Computed values

Ge3Si5 (space group Cm), +1.5% uniaxial strain along [100]; PBE0@PBE; calculated band gap 1.50 eV
LuLaMgO4 (space group I4mm); HSE06@PBE; calculated band gap 4.67 eV
Ga8P5Bi2Sb (space group R3m); PBEsol; calculated band gap 0.00 eV
α-quartz GeO2, -1.2% biaxial strain in the (0001) plane; HSE06@PBE; calculated band gap 5.27 eV; vs expt.: unstrained GeO2 (hexagonal, quartz type, P3121): band gap = 6.6 eV
SiS2 (space group P2_1/c), +1.5% biaxial strain in the (100) plane; r²SCAN+rVV10; calculated band gap 3.44 eV
ZrHfSi2O8 (space group I-4m2), +3% uniaxial strain along [001]; HSE06@PBE; calculated band gap 6.74 eV
Zr2SrCaO6 (space group P4/mmm), at 20 GPa; HSE06@PBE; calculated band gap 5.43 eV
Au2FI (space group Amm2); HSE06+SOC; calculated band gap 0.00 eV
cubic perovskite ZrPbO3; BLYP; calculated band gap 2.25 eV
ZrSiC2 (space group P6_3mc), +1.5% biaxial strain in the (0001) plane; PBE0; calculated band gap 2.29 eV
SnHgS2 (space group R3m); r²SCAN; calculated band gap 0.68 eV
LiH (space group Fm-3m), +1% biaxial strain in the (001) plane; GW (G₀W₀@PBE); calculated band gap 4.73 eV
ZnSe (space group P4/nmm); LDA; calculated band gap 1.37 eV; vs expt.: ZnSe (F-43m): band gap = 2.8 eV (bulk)
HgCdTe2 (space group P-6m2), at 0.5 GPa; RPBE; calculated band gap 0.00 eV
AlInP2 (space group R3m), -2.4% uniaxial strain along [11-20]; r²SCAN+rVV10; calculated band gap 1.26 eV; vs expt.: In0.5Al0.5P (zincblende random alloy, F-43m): smallest direct gap = 2.6 eV (film, low-temperature optical absorption)
Cd3B2Si3C2 (space group P-6m2); LDA; calculated band gap 0.00 eV
Fe2P-type Pd2Si, -2% biaxial strain in the (0001) plane; r²SCAN; calculated band gap 0.00 eV; vs expt.: unstrained Pd2Si (P-62m): band gap = 0 eV (a metal, no gap)
In2TeS (space group Fmmm), +1% biaxial strain in the (010) plane; r²SCAN; calculated band gap 0.30 eV
AlCoRuTa (space group P4mm), at 6 GPa; PBE; calculated band gap 0.00 eV
PtZrS4 (space group C2/m), -0.8% uniaxial strain along [001]; PBE0@PBE; calculated band gap 1.71 eV
AlB3N4 (space group Pmm2); PBE+D3(BJ); calculated band gap 2.93 eV
diamond cubic Si; HSE06; calculated band gap 1.18 eV; vs expt.: band gap = 1.12 eV (diamond structure)
zircon-type LuPO4 (space group I4_1/amd), at 15 GPa; PBE0@PBE; calculated band gap 9.46 eV; vs expt.: LuPO4 (I41/amd) at ambient pressure: band gap = 8.27 eV (approximate value)
Tl3AsSe3 (space group R3m), at 2 GPa; HSE06@PBE; calculated band gap 0.78 eV; vs expt.: Tl3AsSe3 (R3m) at ambient pressure: band gap = 1.3 eV
V2YLaO6 (space group Pmn2_1); PBE; calculated band gap 0.00 eV
ZnCd2S3 (space group P3m1); GW (G₀W₀@LDA); calculated band gap 2.26 eV
SnInAgCu (space group P3m1); PBEsol; calculated band gap 0.00 eV
La2RuCuSb4 (space group P-4m2), -0.5% biaxial strain in the (100) plane; PBEsol; calculated band gap 0.00 eV
GaInO3 (space group R32), -0.75% biaxial strain in the (0001) plane; PBE+D3(BJ); calculated band gap 1.41 eV; vs expt.: unstrained GaInO3 (β-Ga2O3 type, C2/m): band gap = 3.3 eV (approximate)
wurtzite CdS (space group P6_3mc); GW (G₀W₀@PBEsol); calculated band gap 1.99 eV; vs expt.: band gap = 2.42 eV (wurtzite, at Γ)
AlGa2InP4 (space group P-4m2), +3% uniaxial strain along [001]; HSE06@PBE; calculated band gap 2.06 eV
Si2N2O (space group Cmc21), -3% biaxial strain in the (001) plane; GW (G₀W₀@PBE); calculated band gap 7.57 eV